{"formula": "rock-salt calcium monotelluride", "xc": "PBEsol", "volume [Å³ per atom]": 31.2, "experiment": "volume 31.93 Å³/atom (diffraction)"}